Simulation summary

Formula  Space group  System  experimental value  Theory  Remark  Result
Ge1 Si1 W1  Cm  +1% uniaxial strain along [010]  -  AM05  -  computed electronic band gap 0.00 eV
Ba1 O3 Ti1  Amm2  at 10 GPa  Ba1 O3 Ti1 (Amm2) at ambient pressure: volume 12.85 Å³/atom (diffraction)  GGA-PBEsol  -  average volume per atom 11.9 Å^3/atom
ordered CdS0.5Te0.5  P3m1  -0.5% uniaxial strain along [11-20]  -  PET-OMAD-S+D3(BJ) (machine-learned potential)  -  average volume per atom 28.2 Å^3/atom
Mo2CoAl  F-43m  -  -  GGA-PBEsol  doubtful  density of states within about 0.2 eV of the Fermi energy 0.600 states/eV per atom